When cubic Al1 Pt4 Ta1 (F$\bar{4}$3m, #216) is calculated with EAM (force field), the G$_{VRH}$ is 39.68 GPa, the isotropic Young's modulus in the Voigt–Reuss–Hill (VRH) scheme is 110.9 GPa, the elastic stiffness c11 is 225.1 GPa, the elastic stiffness c12 is 157.7 GPa, the elastic stiffness c44 is 44.24 GPa and the Poisson's ratio (Voigt–Reuss–Hill average) is 0.397. When cubic Pt1 Sb1 Y1 (F$\bar{4}$3m, #216) (-0.75% uniaxial deformation along [111]) is calculated with HSE06, the calculated E$_g$ is 0.78 eV. In experiments on unstrained Pt1 Sb1 Y1 (F-43m), the band gap is 0.16 eV (high-temperature resistivity). We ran r2SCAN on orthorhombic Ba1 Cd1 O6 Pt2 (Amm2, #38) and found that its average volume per atom is 12.6 Å³ per atom. We ran rVV10 on rhombohedral In1 Sb3 Se1 Te5 (R3m, #160) (in the BiSb$_3$SeTe$_5$ lattice) and found that its lowest zone-centre optic mode frequency (negative when imaginary) is 12.15 1/cm. We ran r2SCAN on triclinic Br5 Cd1 Cl1 K1 Sb1 (P1, #1) and found that its formation energy per atom is -1.25 eV per atom. We ran r2SCAN on cubic Cd4 O3 Te1 (P$\bar{4}$3m, #215) and found that its highest phonon frequency at q = 0 for the cell used in the calculation is 384.2 1/cm and its energy of mixing ΔE$_{mix}$ (reference states: CdTe and CdO, both in space group F$\bar{4}$3m) is 156.1 meV per atom. When rhombohedral ordered Hg$_{0.25}$Cd$_{0.75}$S$_{0.75}$Se$_{0.25}$ (R3m, #160) is calculated with r2SCAN, the ρ is 5.610 g/cm³, the mean distance to the closest neighbouring atom is 2.559 Å, the length of lattice vector a is 4.212 Å, the cell length c is 41.22 Å and the average distance from the Cd site to its 4 nearest neighbors is 2.573 Å. When trigonal Au2 Ge2 Ti1 Y1 (P3m1, #156) is calculated with PBEsol+DMFT, the largest persistent d-electron local moment in the paramagnet is 0.683 μB, the largest instantaneous d-shell moment m$_{inst}$ is 1.755 μB and the ratio of the quasiparticle effective mass to the band mass is 1.498.